Computed values

[LC-ωPBE] monoclinic Br6 Rh1 Sc1 [C2, #5], at the lattice parameters of RhAlBr6: calculated smallest valence-to-conduction band gap at the same k-point = 8.225 eV
[DFT (PBEsol)] rhombohedral Mg2 Pb3 S3 Se2 [R-3m, #166]: calculated smallest valence-to-conduction band gap at the same k-point = 0.713 eV
[HSE06 hybrid DFT] rhombohedral As1 Ba1 I1 Sr1 [R3m, #160], under biaxial strain of -0.8% in the (11-20) plane: calculated smallest valence-to-conduction band gap at the same k-point = 2.076 eV, energy difference ΔE with respect to the unstrained lattice = 0.820 meV atom⁻¹, mean in-plane stress σ∥ (positive = tensile) = -0.424 GPa
[HSE06 hybrid DFT] monoclinic Hf1 O6 Ti2 [Cm, #8]: calculated smallest valence-to-conduction band gap at the same k-point = 4.044 eV
[HSE06 hybrid DFT] rhombohedral Cu1 Rh1 S2 [R-3m, #166]: calculated smallest valence-to-conduction band gap at the same k-point = 2.303 eV
[DD-r2SCANH] hexagonal Br1 F2 Na1 [P63/mmc, #194], -0.5% [0001] uniaxial strain: calculated smallest valence-to-conduction band gap at the same k-point = 5.711 eV
[DD-r2SCANH] tetragonal ordered Cs0.5Rb0.5Br [P4/mmm, #123]: calculated smallest valence-to-conduction band gap at the same k-point = 7.136 eV
[DD-r2SCANH] Zn4O3S [I-42m], at 4 GPa: calculated smallest valence-to-conduction band gap at the same k-point = 3.056 eV
[HSE06 hybrid DFT] tetragonal Ge1 S4 Tl2 Zn1 [I-42m, #121], at the lattice parameters of Tl2CdGeS4: calculated smallest valence-to-conduction band gap at the same k-point = 1.608 eV
[HSE06 hybrid DFT] Cs2AuAs [Cmcm], at 4 GPa: calculated smallest valence-to-conduction band gap at the same k-point = 1.373 eV
[PBE0] 1T-HfSe2 [P-3m1], at 3 GPa: calculated smallest valence-to-conduction band gap at the same k-point = 2.705 eV [observed: HfSe2 (1T, P-3m1) at ambient pressure: smallest direct gap = 2.02 eV (reflectivity)]
[vdW-DF3-opt1] trigonal Cd1 Mg2 O3 [P-3m1, #164], at a pressure of 4 GPa: calculated smallest valence-to-conduction band gap at the same k-point = 2.361 eV
[HSE06 hybrid DFT] tetragonal B3 N2 P1 [I-4m2, #119], under biaxial strain of -1.5% in the (110) plane: calculated smallest valence-to-conduction band gap at the same k-point = 2.555 eV
[M06-SX] monoclinic ordered AlSe0.25S0.75 [Cm, #8], at the lattice parameters of Ga4SeS3: calculated smallest valence-to-conduction band gap at the same k-point = 2.008 eV
[HSE06 hybrid DFT] orthorhombic Cs2 Li2 Te4 Ti1 [C222, #21]: calculated smallest valence-to-conduction band gap at the same k-point = 2.164 eV, hole effective mass (harmonic mean over directions) = 0.708 m0
[TPSS] trigonal Ag1 Sc1 Se2 [P3m1, #156], at the lattice parameters of ScAgS2: calculated smallest valence-to-conduction band gap at the same k-point = 1.370 eV
[HSE06 hybrid DFT] HfOTe [P4/nmm]: calculated smallest valence-to-conduction band gap at the same k-point = 1.949 eV
[HSE06 hybrid DFT] monoclinic Lu1 S1 Te3 Tl2 Y1 [Pm, #6], at the lattice parameters of LaYTl2Te3S: calculated smallest valence-to-conduction band gap at the same k-point = 1.895 eV
[AK13] cubic BN (boron nitride) [F-43m, #216], [110], [001] shear strain component = +1.5%: calculated smallest valence-to-conduction band gap at the same k-point = 9.220 eV [observed: BN (hexagonal (layered), P63/mmc): smallest direct gap = 6.42 eV (film, 300 K, photocurrent excitation spectroscopy)]
[r2SCAN+SOC] tetragonal Be1 Cd1 P4 Pb2 [I-4, #82], at the lattice parameters of BeCdSn2P4: calculated smallest valence-to-conduction band gap at the same k-point = 0.224 eV
[GW (G₀W₀@PBEsol)] Zn5SSe4 [R3m], -1.2% biaxial strain in the (11-20) plane: calculated smallest valence-to-conduction band gap at the same k-point = 2.476 eV [observed: ZnS0.2Se0.8 (P63mc): band gap = 2.84 eV (nanostructure, UV-vis absorption edge)]
[MS2] rhombohedral ordered Mg0.5Cd0.5O [R-3m, #166], under biaxial strain of -1% in the (0001) plane: calculated smallest valence-to-conduction band gap at the same k-point = 2.073 eV
[rVV10] monoclinic Br6 Ga1 Rh1 [C2, #5]: calculated smallest valence-to-conduction band gap at the same k-point = 1.435 eV
[HSE06 hybrid DFT] orthorhombic In1 La1 Te2 [Amm2, #38]: calculated smallest valence-to-conduction band gap at the same k-point = 0.599 eV
[HISS] AlGa3P3Sb [P3m1]: calculated smallest valence-to-conduction band gap at the same k-point = 0.754 eV
[DFT-LDA] cubic LiTaF6 (lithium hexafluorotantalate) [Fm-3m, #225]: calculated smallest valence-to-conduction band gap at the same k-point = 6.366 eV
[HISS+SOC] tetragonal ordered GaAs0.2Sb0.8 [I-4m2, #119]: calculated smallest valence-to-conduction band gap at the same k-point = 0.740 eV [observed: GaAs0.2Sb0.8 (alloy, F-43m): band gap = 0.68 eV (polycrystal, 300 K, optical)]
[HISS] cubic aluminium arsenide: calculated smallest valence-to-conduction band gap at the same k-point = 3.356 eV [observed: smallest direct gap = 2.95 eV (cubic)]
[PBEsol+SOC] tetragonal Ca1 Na1 P1 [P4/nmm, #129]: calculated smallest valence-to-conduction band gap at the same k-point = 1.458 eV
[evGW0@PBEsol] Cu2AlBSe4 [I-4], +3% uniaxial strain along [001]: calculated smallest valence-to-conduction band gap at the same k-point = 2.387 eV
[HSE06+D3(BJ)] monoclinic Cl4 Na1 O1 Ta1 [C2, #5], under biaxial strain of -1.6% in the (100) plane: calculated smallest valence-to-conduction band gap at the same k-point = 4.064 eV, energy difference ΔE with respect to the unstrained lattice = 4.002 meV atom⁻¹, mean in-plane stress σ∥ (positive = tensile) = -2.152 GPa
[DSH] rhombohedral CdCN2 (cadmium carbodiimide) [R-3m, #166], [11-20], [1-100] shear strain component = +3.6%: calculated smallest valence-to-conduction band gap at the same k-point = 4.508 eV